- trigonal ordered MnS0.5Se0.5 (space group P3m1): rSCAN (remark: not the ground state) net magnetic moment μ 2.50 Bohr magnetons per atom
- orthorhombic Ti2N2O (space group Cmc2_1): SevenNet-0 (machine-learned potential) (remark: without LO-TO splitting) ω_max(Γ) 726 cm-1
- tetragonal K3TaO8 (space group I-42m), +0.75% (001) biaxial strain: DFT (PBEsol) (remark: without LO-TO splitting) ω_max(Γ) 899 cm-1; vs observed: unstrained K3TaO8 (I-42m): highest zone-centre phonon = 833 cm⁻¹ (powder, room-temperature Raman)
- VN (space group Fm-3m), at 9 GPa: PET-OMat-S (machine-learned potential) atomic volume 8.5 Å3/atom; vs observed: VN (Fm-3m) at ambient pressure: volume = 8.82 Å³/atom (293 K, diffraction)
- hexagonal Ni2Pd (space group P-6m2): DFT (PBEsol) formation energy 0.11 eV per atom
- GeSi3O8 (space group Cmmm), +1.12% shear strain between [010] and [001]: DFT (PBEsol) ΔE vs. the undeformed cell 0.615 meV atom⁻¹, shear stress 2.141 GPa
- PbCl2 (space group Fm-3m), +1.5% uniaxial strain along [110]: DFT (PBEsol) calculated min. direct gap 3.825 eV; vs observed: unstrained PbCl2 (orthorhombic, Pnma): band gap = 4.86 eV (5 K, from n=1 and n=2 excitons, assumed hydrogenic, exciton series)
- rhombohedral NaBiRu2O6 (space group R3): MACE-MPA-0 (machine-learned potential) atomic volume 12.1 Å3/atom
- orthorhombic Hf2ZrNbO8 (space group Pmm2): DFT (PBE) (remark: doubtful) average DOS within approximately ±0.4 eV of the Fermi level 0.259 states/eV per atom
- monoclinic ordered Ge0.5Si0.5O2 (space group P2), [001] axis strained by -1.5%, remaining dimensions unchanged: DFT (r2SCAN) calculated min. direct gap 5.167 eV
- Mg3ZnS4 (space group P4/mmm): optB88-vdW formation energy -1.56 eV per atom
- trigonal CaMg2AsBi (space group P3m1): DFT (PBEsol) electron band mass 0.08 m_0
- hexagonal NbMoTe4 (space group P-6m2), +3.6% (0001) biaxial strain: vdW-DF-cx average DOS within approximately ±0.2 eV of the Fermi level 0.537 states/eV per atom
- 1T-tantalum disulfide: PBE+D3(BJ) average DOS within approximately ±0.2 eV of the Fermi level 0.466 states/eV per atom, mean Fermi velocity ⟨vF⟩ 5.587 10⁵ m/s
- monoclinic ordered ZnS0.75Se0.25 (space group Pm): DFT (PBEsol) (remark: without LO-TO splitting) ω_max(Γ) 333 cm-1
- tetragonal Zr9Co2As4 (space group P4/mbm): DFT (PBE) maximum atom-resolved spin moment 0.000 Bohr magnetons
- tetragonal Nb2WMo2 (space group I4/mmm), [100] axis strained uniaxially by -3%: DFT (PBE) atomic volume 16.4 Å3/atom
- monoclinic ordered Sn0.125Si0.875C (space group Pm), sheared by +2.25% between the [010] and [001] axes: DFT (PBE) lowest zone-center optical phonon frequency (negative if imaginary) 120.7 cm-1, mean electronic dielectric constant ε∞ 7.518, polarization-averaged long-wavelength refractive index 2.742
- 2H-tungsten diselenide, +1% (0001) biaxial strain, out-of-plane dimension fixed: PBE+D3(BJ) calculated min. direct gap 1.443 eV; vs observed: unstrained WSe2 (2H, P63/mmc): smallest direct gap = 1.71 eV (77 K, A exciton transition energy, exciton binding not added)
- tetragonal BaMnPb2 (space group I4/mmm): DFT (r2SCAN) calculated band gap 0.00 eV
- Ca4P2O (space group I4/mmm), +2.25% biaxial strain in the (110) plane: rev-vdW-DF2 hole eff. mass (directional harmonic avg.) 0.404 m_0, ΔE vs. the undeformed cell 8.876 meV atom⁻¹, avg. in-plane stress (+ = tension) 2.808 GPa
- monoclinic molybdenum sulfide selenide (space group C2/m): PBE+D3(BJ) calculated min. direct gap 1.335 eV
- ScInSe2Te, sheet, on the lattice of ScAsSe2Te: DFT (PBE) (remark: doubtful) E_vac − E_VBM 5.38 eV
- 4H-GeC (space group P63mc), started as P63mc (form 1): revPBE calculated min. direct gap 3.513 eV